DFT results

r²SCAN run on trigonal Pb6SSe4Te (P3m1, #156) (remark: doubtful) finished: electron band mass = 0.17 mₑ
r²SCAN run on trigonal Hf3C2 (P-3m1, #164), in the unit cell of Sc3C2 finished: mean nearest-neighbor separation = 2.289 Å, mean first-shell distance ⟨R⟩ for the Hf site = 2.336 Å
rVV10 run on monoclinic Mo3S5Te (Cm, #8) finished: calculated density = 5.325 g/cc, mean nearest-neighbor separation = 2.471 Å, length of lattice vector a = 5.667 Å, b-axis length = 9.810 Å, unit-cell parameter c = 6.712 Å, conventional-cell β = 105.8 deg
r²SCAN run on tetragonal Pb4HgTeSe4 (I4/m, #87) finished: near-Fermi-level density of states (DOS, window half-width ≈ 0.2 eV) = 0.125 states/eV per atom
r²SCAN run on fcc copper, uniaxial strain ε = +2% along [110] finished: cell volume per atom = 11.5 Å3/atom [observed: unstrained Cu (Fm-3m): volume 11.81 Å³/atom (diffraction)]
GGA-PBEsol run on monoclinic Cs3RbPd2Te4 (C2, #5), under 1 GPa (remark: doubtful) finished: ε∞ (isotropic average) = 7.690, n∞ (orientational average) = 2.773
r²SCAN run on monoclinic Co2NiAl3 (C2/m, #12), (001)-plane biaxial strain: -3% finished: cell volume per atom = 11.5 Å3/atom
HSE run on hcp zinc, initial structure: hcp finished: near-Fermi-level density of states (DOS, window half-width ≈ 0.2 eV) = 0.159 states/eV per atom, ⟨vF⟩ = 16.17 10⁵ m/s